First-principles data

[PET-OMat-S+D3(BJ) (machine-learned potential)] Hf2Se3S (P-3m1): direction-averaged lattice contribution to the thermal conductivity at 300 K = 5.725 W/(m K), 300 K lattice thermal conductivity (LTC) transverse to the c axis = 7.539 W/(m K), lattice thermal conductivity parallel to c (300 K) = 2.097 W/(m K), orientation-averaged phonon thermal conductivity at 300 K for isotopically pure material = 5.769 W/(m K)
[r2SCAN] ordered InP0.4Sb0.6 (R3m) (remark: doubtful): direction-averaged lattice contribution to the thermal conductivity at 300 K = 9.885 W/(m K), lattice thermal conductivity parallel to c (300 K) = 8.137 W/(m K), orientation-averaged phonon thermal conductivity at 300 K for isotopically pure material = 9.930 W/(m K)
[PBEsol] B1 lithium fluoride (remark: doubtful): direction-averaged lattice contribution to the thermal conductivity at 300 K = 14.36 W/(m K), orientation-averaged phonon thermal conductivity at 300 K for isotopically pure material = 14.46 W/(m K); vs measured: thermal conductivity 0.1 W/(cm K), or 10 W/(m K) (273 K, lattice part, isotopically pure 7Li)
[PBEsol] bismuth oxyselenide (Bi2O2Se) (I4/mmm), (110) biaxial strain, ε = +1.5% (remark: doubtful): direction-averaged lattice contribution to the thermal conductivity at 300 K = 1.871 W/(m K), 300 K lattice thermal conductivity (LTC) transverse to the c axis = 2.346 W/(m K), lattice thermal conductivity parallel to c (300 K) = 0.920 W/(m K), orientation-averaged phonon thermal conductivity at 300 K for isotopically pure material = 1.877 W/(m K); vs measured: unstrained Bi2O2Se (I4/mmm): thermal conductivity 1 W/(m K) (polycrystal, 295 K, measured total); unstrained Bi2O2Se (I4/mmm): thermal conductivity 1.74 W/(m K) (single crystal, in the basal plane, 300 K, frequency-domain thermoreflectance), thermal conductivity 0.92 W/(m K) (single crystal, along c, 300 K, frequency-domain thermoreflectance)
[PET-OMat-S (machine-learned potential)] ordered Mg0.6Zn0.4O (I4/mmm), at p = 3 GPa: direction-averaged lattice contribution to the thermal conductivity at 300 K = 11.32 W/(m K), 300 K lattice thermal conductivity (LTC) transverse to the c axis = 12.56 W/(m K), orientation-averaged phonon thermal conductivity at 300 K for isotopically pure material = 11.55 W/(m K)
[PET-MAD-S 1.6 (machine-learned potential)] ordered Ga0.5Al0.5N (Pmmn), at p = 8 GPa: direction-averaged lattice contribution to the thermal conductivity at 300 K = 20.92 W/(m K), orientation-averaged phonon thermal conductivity at 300 K for isotopically pure material = 21.06 W/(m K)
[PBEsol] zinc-blende cadmium telluride: direction-averaged lattice contribution to the thermal conductivity at 300 K = 6.566 W/(m K), orientation-averaged phonon thermal conductivity at 300 K for isotopically pure material = 6.732 W/(m K); vs measured: thermal conductivity 7.5 W/(m K) (300 K)
[r2SCAN+D3(BJ)] TeBiI (P3m1) (remark: doubtful): direction-averaged lattice contribution to the thermal conductivity at 300 K = 2.235 W/(m K), lattice thermal conductivity parallel to c (300 K) = 0.674 W/(m K), orientation-averaged phonon thermal conductivity at 300 K for isotopically pure material = 2.250 W/(m K); vs measured: thermal conductivity 1 W/(m K) (polycrystal, 300 K, less the electrons' part, laser flash with Dulong-Petit heat capacity)
[PET-OMat-S (machine-learned potential)] lanthanum oxyselenide (La2O2Se) (P-3m1): direction-averaged lattice contribution to the thermal conductivity at 300 K = 7.390 W/(m K), 300 K lattice thermal conductivity (LTC) transverse to the c axis = 7.960 W/(m K), lattice thermal conductivity parallel to c (300 K) = 6.249 W/(m K), orientation-averaged phonon thermal conductivity at 300 K for isotopically pure material = 7.502 W/(m K)
[r2SCAN] ordered Cd0.5Hg0.5Se (P3m1), superlattice period 4 + 4 (remark: doubtful): direction-averaged lattice contribution to the thermal conductivity at 300 K = 0.895 W/(m K), lattice thermal conductivity parallel to c (300 K) = 0.733 W/(m K), orientation-averaged phonon thermal conductivity at 300 K for isotopically pure material = 0.901 W/(m K)
[r2SCAN] AlAg2InO4 (P-3m1) (remark: doubtful): direction-averaged lattice contribution to the thermal conductivity at 300 K = 15.20 W/(m K), 300 K lattice thermal conductivity (LTC) transverse to the c axis = 14.33 W/(m K), orientation-averaged phonon thermal conductivity at 300 K for isotopically pure material = 15.30 W/(m K)
[PET-OMAD-S (machine-learned potential)] strontium oxide (SrO) (P63/mmc): direction-averaged lattice contribution to the thermal conductivity at 300 K = 7.853 W/(m K), 300 K lattice thermal conductivity (LTC) transverse to the c axis = 7.379 W/(m K), lattice thermal conductivity parallel to c (300 K) = 8.801 W/(m K), orientation-averaged phonon thermal conductivity at 300 K for isotopically pure material = 7.877 W/(m K); vs measured: SrO (Fm-3m): thermal conductivity 10 W/(m K) (ceramic, 298 K), thermal conductivity 12 W/(m K) (300 K); SrO (rocksalt, Fm-3m): thermal conductivity 0.12 W/(cm K) (298 K)
[PBEsol] ordered AgIn0.5Ga0.5O2 (Pnnm) (remark: doubtful): direction-averaged lattice contribution to the thermal conductivity at 300 K = 11.46 W/(m K), orientation-averaged phonon thermal conductivity at 300 K for isotopically pure material = 11.52 W/(m K)
[PET-OMAD-S (machine-learned potential)] AlB2N3 (P63mc): direction-averaged lattice contribution to the thermal conductivity at 300 K = 98.36 W/(m K), 300 K lattice thermal conductivity (LTC) transverse to the c axis = 114.4 W/(m K), lattice thermal conductivity parallel to c (300 K) = 66.31 W/(m K), orientation-averaged phonon thermal conductivity at 300 K for isotopically pure material = 104.2 W/(m K)
[PET-OMAD-S (machine-learned potential)] α-germanium telluride: direction-averaged lattice contribution to the thermal conductivity at 300 K = 5.888 W/(m K), 300 K lattice thermal conductivity (LTC) transverse to the c axis = 5.977 W/(m K), lattice thermal conductivity parallel to c (300 K) = 5.708 W/(m K), orientation-averaged phonon thermal conductivity at 300 K for isotopically pure material = 6.038 W/(m K); vs measured: thermal conductivity 1.75 W/(m K) (polycrystal, 295 K, less the electrons' part, laser flash), thermal conductivity 8 W/(m K) (300 K), thermal conductivity 2.04 W/(m K) (lattice part)
[r2SCAN] ordered Mg0.25Zn0.75S0.75Se0.25 (R3m) (remark: doubtful): direction-averaged lattice contribution to the thermal conductivity at 300 K = 14.26 W/(m K), 300 K lattice thermal conductivity (LTC) transverse to the c axis = 14.15 W/(m K), orientation-averaged phonon thermal conductivity at 300 K for isotopically pure material = 14.84 W/(m K)
[PET-OMat-S (machine-learned potential)] strontium orthostannate (Sr2SnO4) (Pbam): direction-averaged lattice contribution to the thermal conductivity at 300 K = 6.229 W/(m K), orientation-averaged phonon thermal conductivity at 300 K for isotopically pure material = 6.262 W/(m K)
[r2SCAN] zinc-blende cadmium sulfide: direction-averaged lattice contribution to the thermal conductivity at 300 K = 15.42 W/(m K), orientation-averaged phonon thermal conductivity at 300 K for isotopically pure material = 16.27 W/(m K); vs measured: CdS (P63mc): thermal conductivity 16 W/(m K) (300 K)
[PET-OMAD-S (machine-learned potential)] ordered Sc0.5In0.5N (R-3m), at p = 15 GPa: direction-averaged lattice contribution to the thermal conductivity at 300 K = 21.68 W/(m K), 300 K lattice thermal conductivity (LTC) transverse to the c axis = 23.75 W/(m K), lattice thermal conductivity parallel to c (300 K) = 17.55 W/(m K), orientation-averaged phonon thermal conductivity at 300 K for isotopically pure material = 21.72 W/(m K)
[PET-OMat-S (machine-learned potential)] LuCsSe2 (P-3m1): direction-averaged lattice contribution to the thermal conductivity at 300 K = 1.964 W/(m K), 300 K lattice thermal conductivity (LTC) transverse to the c axis = 2.346 W/(m K), lattice thermal conductivity parallel to c (300 K) = 1.201 W/(m K), orientation-averaged phonon thermal conductivity at 300 K for isotopically pure material = 1.976 W/(m K)
[PET-MAD-S 1.6 (machine-learned potential)] diamond cubic tin: direction-averaged lattice contribution to the thermal conductivity at 300 K = 17.75 W/(m K), orientation-averaged phonon thermal conductivity at 300 K for isotopically pure material = 18.80 W/(m K); vs measured: Sn (tetragonal (white tin), I41/amd): thermal conductivity 63 W/(m K)
[r2SCAN] MgZn2O3 (I-4m2), at 8 GPa: direction-averaged lattice contribution to the thermal conductivity at 300 K = 33.79 W/(m K), 300 K lattice thermal conductivity (LTC) transverse to the c axis = 37.57 W/(m K), orientation-averaged phonon thermal conductivity at 300 K for isotopically pure material = 36.77 W/(m K)
[PET-OMat-S (machine-learned potential)] aluminum nitride (AlN) (F-43m), -1.5% [111] uniaxial strain: direction-averaged lattice contribution to the thermal conductivity at 300 K = 288.3 W/(m K), 300 K lattice thermal conductivity (LTC) transverse to the c axis = 283.1 W/(m K), lattice thermal conductivity parallel to c (300 K) = 298.7 W/(m K), orientation-averaged phonon thermal conductivity at 300 K for isotopically pure material = 288.8 W/(m K); vs measured: unstrained AlN (phase not stated): thermal conductivity 180 W/(m K) (ceramic, sintered with 8% Y2O3, yttrium aluminate second phase); unstrained AlN (wurtzite, P63mc): thermal conductivity 180 W/(m K) (ceramic), thermal conductivity 2.5 W/(cm K), or 250 W/(m K) (single crystal, 300 K)
[PET-MAD-S 1.6 (machine-learned potential)] smithsonite (zinc carbonate) (R-3c), at p = 6 GPa: direction-averaged lattice contribution to the thermal conductivity at 300 K = 7.683 W/(m K), 300 K lattice thermal conductivity (LTC) transverse to the c axis = 7.381 W/(m K), lattice thermal conductivity parallel to c (300 K) = 8.289 W/(m K), orientation-averaged phonon thermal conductivity at 300 K for isotopically pure material = 7.835 W/(m K); vs measured: ZnCO3 (R-3c): thermal conductivity 3.47 W/(m K) (polycrystal, 308 K, Birch-type apparatus on machined disks), thermal conductivity 3.31 W/(m K) (polycrystal, 99% dense, 308 K, measured on a machined disk)